{"compound": "monoclinic Ag2CO3", "system": "at 4 GPa", "method": "DFT (LDA)", "mean atomic volume [Å^3/atom]": 11.0, "measured": "Ag2CO3 (P21/m) at ambient pressure: volume 12.57 Å³/atom (diffraction)"}
{"compound": "Mg2AgAlSe4", "space_group": "I-42m", "method": "DFT (LDA)", "mean atomic volume [Å^3/atom]": 24.3}
{"compound": "In2Ga2AsP3", "space_group": "R3m", "method": "DFT (r2SCAN)", "mean atomic volume [Å^3/atom]": 23.8}
{"compound": "In3NAsSb", "space_group": "#156", "system": "under uniaxial strain of -1% in the [1-100] direction", "method": "DFT (r2SCAN)", "mean atomic volume [Å^3/atom]": 25.7}
{"compound": "V-Cu compound V3Cu2", "space_group": "#139", "system": "at 6 GPa", "method": "PET-MAD-S 1.6 (machine-learned potential)", "mean atomic volume [Å^3/atom]": 12.1}
{"compound": "SiO2", "space_group": "P21", "method": "PET-OMAD-S (machine-learned potential)", "mean atomic volume [Å^3/atom]": 15.3, "measured": "SiO2 (P3221): volume 12.55 Å³/atom (diffraction)"}
{"compound": "Al3InP2As2", "space_group": "Pmm2", "method": "DFT (LDA)", "mean atomic volume [Å^3/atom]": 22.3}
{"compound": "GeBi4Te7", "space_group": "P-3m1", "method": "optB86b-vdW", "mean atomic volume [Å^3/atom]": 33.3}
{"compound": "Li2LuO6I", "space_group": "#148", "system": "at 8 GPa", "method": "PET-OMat-S (machine-learned potential)", "mean atomic volume [Å^3/atom]": 10.8}
{"compound": "chromium palladium gallium sulfide Cr4PdGaS8", "space_group": "#216", "method": "PET-OMat-S (machine-learned potential)", "mean atomic volume [Å^3/atom]": 18.0}
{"compound": "β-cristobalite-type GeO2", "space_group": "I-42d", "system": "+1.2% uniaxial strain along [001]", "method": "r²SCAN-L", "mean atomic volume [Å^3/atom]": 15.9, "measured": "unstrained GeO2 (P42/mnm): volume 9.21 Å³/atom (diffraction)"}
{"compound": "calcium cadmium fluoride CaCdF4", "space_group": "#123", "method": "WC", "mean atomic volume [Å^3/atom]": 13.2}
{"compound": "Ti-Pt-In compound Ti6PtIn", "space_group": "#200", "method": "DFT (r2SCAN)", "mean atomic volume [Å^3/atom]": 16.8}
{"compound": "wurtzite HgTe", "method": "DFT (r2SCAN)", "mean atomic volume [Å^3/atom]": 35.6, "measured": "HgTe (F-43m): volume 33.85 Å³/atom (diffraction)"}
{"compound": "La2O2ClI", "space_group": "P4mm", "method": "hybrid DFT (HSE06)", "mean atomic volume [Å^3/atom]": 23.8}
{"compound": "Ba3SiO5", "space_group": "#215", "method": "DFT (LDA)", "mean atomic volume [Å^3/atom]": 17.4, "measured": "Ba3SiO5 (I4/mcm): volume 16.62 Å³/atom (diffraction)"}